Computed values

PET-OMat-S (machine-learned potential) gives HfSiN (space group Cmmm) a volume per atom of 14 Å^3/atom.
GFN1-xTB (tight binding) predicts that InGa2P3 (space group P3m1) has a volume per atom of 23 Å^3/atom.
r2SCAN meta-GGA predicts that Pb₃Cs₄GeBr₁₂ (space group Im3̄m) has a volume per atom of 40 Å^3/atom.
PBE+U gives MnFe₂AsO₆ (space group R3) a volume per atom of 11 Å^3/atom.
PET-OMat-S (machine-learned potential) predicts that CsMn2P2 (space group I4/mmm) (-2.25% biaxial strain in the (110) plane) has a volume per atom of 21 Å^3/atom. In the lab, unstrained CsMn2P2 (I4/mmm) shows a volume of 23.87 Å³/atom (diffraction).
r2SCAN meta-GGA predicts that Nb₂W (space group P3̄m1) (+1% equibiaxial strain in (0001)) has a volume per atom of 17 Å^3/atom.
DFT-LDA predicts that CsCl-type RuSi has a volume per atom of 12 Å^3/atom.
DFT-LDA predicts that AlZnCuAs₂ (space group Pmmm) has a volume per atom of 18 Å^3/atom.